Simulation summary

When low kalsilite (KAlSiO4) is calculated with PBE, the formation energy is -2.8 eV atom⁻¹. Measurements on it find a formation enthalpy of -2114.5 kJ/mol (kalsilite, 298 K).
We ran PBE on Sc3Ni4Sb4 in I-42m and found that its ρ_calc is 6.35 g/cm3, its E_hull (compound itself excluded from the hull) is 152 meV atom⁻¹, its cohesive energy is 4.47 eV atom⁻¹ and its electronic density of states at the Fermi level N(E_F) is 0.86 per eV per atom.
We ran r2SCAN+rVV10 on MgMnVTe3 in P-6c2 and found that its maximum atomic magnetic moment μ_max is 4.41 μB, its magnetisation μ_0M is 0.00 T and its magnetic energy difference ΔE = E_other − E_FM (lowest-energy other order) is -99 meV per magnetic atom.
When GdRhS2 in P4/mmm is calculated with PBE, the magnetization M is 0.0 μB per atom.
When La2CH2 in P-3m1 is calculated with PBE, the formation energy is -0.3 eV atom⁻¹.
When NbIn9 in P4/nmm is calculated with r2SCAN, the cell volume per atom is 25 A^3/atom.
When CaFeVO5 in C2/c is calculated with r2SCAN+U, the maximum atomic magnetic moment μ_max is 3.81 μB, the magnetisation μ_0M is 0.00 T and the magnetic energy difference ΔE = E_other − E_FM (lowest-energy other order) is -157 meV per magnetic atom.
When TlSbS2 (thallium antimony disulfide) in C2/c is calculated with r2SCAN+rVV10, the cell volume per atom is 27 A^3/atom. Experiment gives TlSbS2 (P-1) a volume of 26.66 Å³/atom (diffraction).
When NaAlVF6 in Imma is calculated with r2SCAN, the cell volume per atom is 14 A^3/atom.
We ran r2SCAN on LuB4 (lutetium tetraboride) in P4/mbm and found that its magnetization M is 0.0 μB per atom.
When CaRe2B6 in Immm is calculated with PBE, the bulk elastic modulus is 242 GPa.
We ran r2SCAN on RbPt3B2 in P6/mmm and found that its bulk elastic modulus is 169 GPa.
We ran r2SCAN on EuAu3 in Cmcm and found that its magnetization M is 0.0 μB per atom.
When ThAuGe in P63/mmc is calculated with r2SCAN, the ρ_calc is 12.08 g/cm3, the cohesive energy is 5.22 eV atom⁻¹ and the electronic density of states at the Fermi level N(E_F) is 0.785 per eV per atom.
We ran r2SCAN+U on BaCoO3 (barium cobaltate) in C2/c and found that its ρ_calc is 6.08 g/cm3 and its E_hull (compound itself excluded from the hull) is -33 meV atom⁻¹. When BaCoO3 (BaNiO3 type, P63/mmc) is measured, the density is 6.1 g/cm³.
We ran r2SCAN+U on Fe3O4 (triiron tetraoxide) in C2/c and found that its maximum atomic magnetic moment μ_max is 3.90 μB, its magnetisation μ_0M is 0.93 T and its magnetic energy difference ΔE = E_other − E_FM (lowest-energy other order) is -99 meV per magnetic atom. As measured, Fe3O4 (Fd-3m) has an ordered moment of 3.6 μB (single crystal, for Fe, 298 K, B (octahedral) site, possibly 1.2% Ti, room temperature uncertain) and a saturation magnetisation of 0.603 T (bulk value).